{"formula": "NbAs", "sg": "I41md", "xc": "PBE", "C44 [GPa]": 86.89, "Poisson's ratio ν_H in the Hill approximation": 0.269, "longitudinal sound velocity v_l (polycrystalline) [km/s]": 5.983, "isotropic aggregate V_S [km/s]": 3.366, "elastic-constant Debye temperature T_D [K]": 427.9, "experiment": "Debye temperature 450 K (Weyl semimetal phase, single crystal, calorimetric, thermal relaxation calorimetry)"}
{"formula": "ScYN2", "sg": "P3m1", "xc": "PET-MAD-S 1.6 (machine-learned potential)", "C44 [GPa]": 137.4, "Poisson's ratio ν_H in the Hill approximation": 0.179, "longitudinal sound velocity v_l (polycrystalline) [km/s]": 8.132, "isotropic aggregate V_S [km/s]": 5.085, "elastic-constant Debye temperature T_D [K]": 709.5}
{"formula": "SrMnNO2", "sg": "P4/mmm", "xc": "PET-OMat-S (machine-learned potential)", "C44 [GPa]": 55.82, "Poisson's ratio ν_H in the Hill approximation": 0.240, "longitudinal sound velocity v_l (polycrystalline) [km/s]": 6.003, "isotropic aggregate V_S [km/s]": 3.513, "elastic-constant Debye temperature T_D [K]": 504.3}
{"formula": "vacancy-ordered double perovskite Cs2MoCl6", "sg": "Fm-3m", "xc": "PBE", "C44 [GPa]": 5.03, "maximum local spin moment [μB]": 1.654, "Poisson's ratio ν_H in the Hill approximation": 0.320, "longitudinal sound velocity v_l (polycrystalline) [km/s]": 2.063, "isotropic aggregate V_S [km/s]": 1.062, "elastic-constant Debye temperature T_D [K]": 110.5}
{"formula": "ordered Hf0.5Ti0.5Si0.5Ge0.5O4", "sg": "I-4m2", "xc": "MACE-MPA-0 (machine-learned potential)", "C44 [GPa]": 70.84}
{"formula": "W", "xc": "PBE", "C44 [GPa]": 147.4, "Poisson's ratio ν_H in the Hill approximation": 0.286, "longitudinal sound velocity v_l (polycrystalline) [km/s]": 5.173, "isotropic aggregate V_S [km/s]": 2.831, "elastic-constant Debye temperature T_D [K]": 372.9, "experiment": "C44 151.4 GPa (bcc, single crystal, 298 K), Poisson's ratio 0.29 (soft), longitudinal speed of sound 5.17 km/s, transverse speed of sound 2887 m/s (293 K), Debye temperature 400 K (low-temperature value)"}
{"formula": "AuCu5Sn6", "sg": "P-3m1", "xc": "PET-OMat-S (machine-learned potential)", "C44 [GPa]": 36.20}
{"formula": "SnZn3Zr4O12", "sg": "Im-3", "xc": "PBEsol", "C44 [GPa]": 62.48, "Poisson's ratio ν_H in the Hill approximation": 0.324, "longitudinal sound velocity v_l (polycrystalline) [km/s]": 7.049, "isotropic aggregate V_S [km/s]": 3.594, "elastic-constant Debye temperature T_D [K]": 523.4}